Calculated properties

Within MS2, YAlO3 in R-3c (-3.6% uniaxial strain along [0001]) is found to have an energy relative to the unstrained cell of 15.46 meV/atom and a uniaxial stress, positive in tension of -13.96 GPa.

When unstrained GeTe (Fm-3m) is measured, the volume is 26.81 Å³/atom (diffraction). alpha-GeTe in R3m (-1.6% biaxial strain in the (11-20) plane) was studied in PET-OMat-S (machine-learned potential), where its volume equals 27.7 Å³/atom.

Within r²SCAN, Ge₂Ga₂Te₅ in No. 164 is found to have a density of states at the Fermi level of 0.381 states/eV per atom.

RhCo2 in C2/m was studied in PET-OMat-S (machine-learned potential) (remark: without LO-TO splitting), where its top optical phonon equals 254 cm-1.

zirconium(IV) bromide in No. 13 (under biaxial strain of +3% in the (001) plane, other dimensions fixed) was studied in LDA, where its mean electron mass equals 2.37 m_e.

Experiment gives GaP0.75As0.25 (alloy, F-43m) a band gap of 2.12 eV (300 K, indirect, single-crystal epitaxial film, optical measurement). Ga₄P₃As in No. 38 was studied in HSE06, where its computed band gap equals 2.00 eV.

NiSi2 in Fm-3m (-3% uniaxial strain along [001]) was studied in PET-OMAD-S (machine-learned potential), where its lowest optical phonon at the zone centre (negative if imaginary) equals 304.7 cm⁻¹.

In₂AlSb₃ in No. 119 was studied in PBE (remark: doubtful), where its shear modulus (Hill average) equals 20.87 GPa, its Young's modulus (Hill average) equals 53.31 GPa, its elastic constant C11 equals 70.16 GPa, its elastic constant C12 equals 21.07 GPa, its elastic constant C13 equals 29.33 GPa and its elastic constant C33 equals 59.13 GPa.

Mg3HgSTe3 in Pmm2 (+0.5% uniaxial strain along [100]) was studied in vdW-DF2, where its mean electron mass equals 0.16 m_e.

A nanosheet of Bi₃AsSe₆ (uniaxially strained by +4.8% along a shortest lattice vector) was studied in PBE0@PBE, where its computed smallest direct gap equals 2.083 eV.

Pb₂CGe in No. 156 was studied in vdW-DF, where its energy of formation equals 0.92 eV/atom.

A nanosheet of thallium monoiodide was studied in PBE0@PBE, where its ionization energy equals 6.13 eV.

ZrAg in No. 221 was studied in TPSS, where its density of states within about 0.2 eV of the Fermi level equals 1.549 states/eV per atom and its mean Fermi velocity equals 2.800 10⁵ m/s.

calcium metaantimonate in No. 162 (lattice fixed to that of PbSb₂O₆) was studied in PBEsol, where its static permittivity equals 12.3.

γ-molybdenum monocarbide ([0001] axis strained by +1%, remaining dimensions unchanged) was studied in PBE, where its lowest optical phonon at the zone centre (negative if imaginary) equals 492.1 cm⁻¹.

Co3RhAl4 in Im-3m was studied in PET-OMat-S (machine-learned potential), where its energy of formation equals -0.70 eV/atom.

CrVAs₂Cl₂ in No. 187 (uniaxial strain ∥ [112̄0]: -0.5%) was studied in LDA (remark: doubtful), where its density of states within about 0.4 eV of the Fermi level equals 0.646 states/eV per atom.

Within PBE+D3(BJ), rock-salt HgO in Fm-3m is found to have a mean Fermi velocity of 3.212 10⁵ m/s and an energy relative to the Pnma structure of 158.1 meV/atom.

Within r²SCAN, Rh₃Si₂ in No. 164 (-2% (0001) biaxial strain) is found to have a density of states within about 0.2 eV of the Fermi level of 0.234 states/eV per atom, an energy relative to the unstrained cell of 10.85 meV/atom and a mean in-plane stress, positive in tension of -6.008 GPa.

alpha-calcium pentafluoroaluminate was studied in PBE, where its shortest distance from Al to its first shell of neighbours equals 1.779 Å and its longest distance from Al to its first shell of neighbours equals 1.897 Å.

TaW₃Mo₂N₆ in No. 156 was studied in r²SCAN, where its lattice constant a equals 2.879 Å, its lattice constant c equals 17.25 Å, its density equals 13.52 g/cm³, its mean distance to the nearest neighbour equals 2.181 Å, its shortest distance from Mo to its first shell of neighbours equals 2.208 Å and its longest distance from Mo to its first shell of neighbours equals 2.240 Å.

La2PtTiO6 in P4/mmm (at 6 GPa) was studied in PBEsol, where its density of states within about 0.2 eV of the Fermi level equals 0.248 states/eV per atom.

Within GFN1-xTB (tight binding), WMo₂ReS₈ in No. 187 (uniaxial strain ∥ [112̄0]: +3%) is found to have a density of states within about 0.4 eV of the Fermi level of 0.203 states/eV per atom, an energy relative to the unstrained cell of 5.589 meV/atom and a uniaxial stress, positive in tension of 3.428 GPa.

SrScGeH in P-6m2 was studied in PET-OMat-S+D3(BJ) (machine-learned potential), where its lowest optical phonon at the zone centre (negative if imaginary) equals 102.0 cm⁻¹.

Within r²SCAN, BaCa₂Ti₃O₉ in No. 65 (lattice fixed to that of BaSr₂Ti₃O₉) (remark: doubtful) is found to have a hole mass (harmonic mean over directions) of 1.201 m_e.

Within rev-vdW-DF2, WMoS₂Se₂ in No. 187 (+3.6% (0001) biaxial strain) is found to have an energy relative to the unstrained cell of 36.89 meV/atom and a mean in-plane stress, positive in tension of 7.906 GPa.

RbCuTaN₂ in No. 115 was studied in MACE-MPA-0 (machine-learned potential), where its bulk modulus equals 52 GPa.

Within WC, Sr2ZrTiO6 in I4/m (+5.4% shear strain between [100] and [001]) is found to have a computed smallest direct gap of 2.619 eV.

Within PBE, NiSn4 in Ccce (remark: doubtful: it includes the strain energy of another functional's geometry) is found to have an energy of formation of -0.08 eV/atom.

Within LDA, SrAl2TiO6 in P4/mmm (on the lattice of SrAl2ZrO6) is found to have a computed smallest direct gap of 0.808 eV.

PtCoAl₄ in No. 123 was studied in MACE-MPA-0 (machine-learned potential), where its volume equals 16.1 Å³/atom.

In the lab, GeBi2Te4 (R-3m) shows a volume of 29.61 Å³/atom (diffraction). Within optB88-vdW, GeBi2Te4 in R-3m is found to have a volume of 34.1 Å³/atom.